Computed values

DFT (PBE) run on Fe₅Y₈C₁₂ (C2/m) finished: magnetic moment = 0.23 μB/atom
DFT (PBEsol) run on CrHfC₂ (R3̄m) finished: density of states within about 0.2 eV of the Fermi level = 0.678 states/eV per atom, mean Fermi velocity = 2.791 10⁵ m/s, spin polarisation near the Fermi level = 52.54 %, largest spin moment on one atom = 1.522 μB
DFT (PBE) run on V₄TaHf (R3̄m), (112̄0) biaxial strain, ε = -4.5% finished: lattice constant c = 24.27 Å, density = 10.18 g/cm³, mean distance to the nearest neighbour = 2.581 Å, shortest distance from V to its first shell of neighbours = 2.416 Å, longest distance from V to its first shell of neighbours = 3.109 Å, strain normal to the (11-20) plane = 6.223 %
revTPSS run on SnWO5 (I4mm) finished: volume = 19.1 Å³/atom
DFT (PBE) run on AlGaP₂ (R3m), using the GaAlAs₂ cell parameters finished: mean distance to the nearest neighbour = 2.481 Å, mean distance from the P site to its 4 nearest neighbours = 2.484 Å
DFT (PBE) run on InGaAsSb (R3m) finished: lattice constant a = 4.387 Å, lattice constant c = 21.48 Å, density = 5.305 g/cm³, mean distance to the nearest neighbour = 2.590 Å
DFT (PBE) run on γ-TiCu (P4/nmm) finished: lattice constant a = 3.123 Å, lattice constant c = 5.925 Å, density = 6.403 g/cm³, mean distance to the nearest neighbour = 2.606 Å, shortest distance from Ti to its first shell of neighbours = 2.645 Å, longest distance from Ti to its first shell of neighbours = 3.161 Å [experiment: a = 3.12, c = 5.9 Å (γ, B11); TiCu (amorphous): density 6.25 g/cm³]
DFT-LDA run on RuTiO₄ (P2₁/c), (010) biaxial strain, ε = +2% finished: density of states within about 0.4 eV of the Fermi level = 0.686 states/eV per atom, largest spin moment on one atom = 0.001 μB
PET-OMat-S (machine-learned potential) run on NiSi (Pmmn) finished: volume = 11.6 Å³/atom [experiment: NiSi (Pnma): volume 12.15 Å³/atom (diffraction)]
DFT (PBEsol) run on CsCl-type AlIr finished: mean Fermi velocity = 3.988 10⁵ m/s, Drude plasma energy (mean over directions) = 4.399 eV, resistivity times mean free path, ρλ (mean over directions) = 22.82 10⁻¹⁶ Ω m²
DFT-LDA run on Pb₂CaSrO₆ (P4/mmm), using the SrCaHf₂O₆ cell parameters finished: mean distance to the nearest neighbour = 2.190 Å, mean distance from the Pb site to its 6 nearest neighbours = 2.024 Å
LAK run on VTi₂ZrSi₄ (Pmm2) (remark: doubtful: it includes the strain energy of another functional's geometry) finished: formation energy = -0.36 eV/atom
PBE+D3(BJ) run on MoVS₂Se₂ (P6̄m2), pressure: 1.5 GPa finished: volume = 17.7 Å³/atom
r2SCAN+D3(BJ) run on GaIn₃Te₂Se₂ (P3m1), -2% [11̄00] uniaxial strain finished: hole mass (harmonic mean over directions) = 0.239 m_e, energy relative to the unstrained cell = 2.439 meV/atom, uniaxial stress, positive in tension = -1.224 GPa
DFT (PBE) run on eta-AuSn4 (Ccce) finished: volume = 26.1 Å³/atom [experiment: AuSn4 (Aea2): volume 24.84 Å³/atom (diffraction)]
GFN1-xTB (tight binding) run on h-boron nitride, +2% [112̄0] uniaxial strain finished: volume = 9.3 Å³/atom [experiment: unstrained BN (P63/mmc): volume 9.04 Å³/atom (diffraction)]
DFT (PBE) run on MgZnO2 (P-1) finished: energy relative to the C2/m order = 0.789 meV/atom
r2SCAN meta-GGA run on YInAl2N4 (P2/m) finished: calculated smallest direct gap = 2.069 eV
MACE-MPA-0 (machine-learned potential) run on HfZrTa2O8 (Pm) finished: bulk modulus = 185 GPa
LAK run on SnZnSSe, sheet, on the lattice of SnCdSSe (remark: doubtful) finished: ionization potential = 4.87 eV
DFT (PBE) run on MnP-type palladium monogermanide, -1.5% [001] uniaxial strain finished: volume = 16.5 Å³/atom [experiment: unstrained PdGe (Pnma): volume 15.75 Å³/atom (diffraction)]
DFT (PBEsol) run on TaZr₃C₄ (Pm3̄m) finished: bulk modulus = 263 GPa
DFT (PBEsol) run on α-ThSi2-type strontium disilicide finished: resistivity times mean free path, ρλ (along c) = 35.12 10⁻¹⁶ Ω m²
r2SCAN meta-GGA run on InCuAgPd (P3m1) (remark: doubtful: it includes the strain energy of another functional's geometry) finished: formation energy = -0.02 eV/atom
DFT (PBEsol) run on high quartz (silicon dioxide) finished: energy relative to the Ima2 structure = 2.63 meV/atom
r2SCAN meta-GGA run on skutterudite CoAs3 (Im-3), +4.5% shear strain between [001] and [110] finished: energy relative to the unstrained cell = 9.655 meV/atom, shear stress = 3.980 GPa
DFT-LDA run on Hf₃SSe₅ (R3), (0001) in-plane biaxial strain of +1%, no out-of-plane cell relaxation finished: hole mass (harmonic mean over directions) = 0.562 m_e
SevenNet-0 (machine-learned potential) run on AlGaIn₂N₄ (P3m1) finished: volume = 13.5 Å³/atom
DFT (PBEsol) run on Ni₂Au (I4/mmm), AFM, alternating (110) planes finished: magnetic moment = 0.00 μB/atom
r2SCAN meta-GGA run on CuZnO2 (P3m1) finished: density of states within about 0.4 eV of the Fermi level = 0.422 states/eV per atom, spin polarisation near the Fermi level = -74.52 %, largest spin moment on one atom = 0.647 μB
GFN1-xTB (tight binding) run on BAs (boron monoarsenide) (P6₃/mmc), +4.5% strain along the [112̄0] axis, no transverse cell relaxation (remark: without LO-TO splitting) finished: highest zone-center phonon = 773 cm-1 [experiment: unstrained BAs (zinc blende, F-43m): highest zone-centre phonon 698 cm⁻¹ (single crystal, 294 K, Raman spectroscopy)]
DFT (PBE) run on V₃ZrSi₄ (Pmm2) finished: density = 5.144 g/cm³, mean distance to the nearest neighbour = 2.532 Å, lattice constant a = 3.441 Å, lattice constant b = 7.567 Å, lattice constant c = 4.418 Å, mean distance from the V site to its first shell of neighbours = 2.714 Å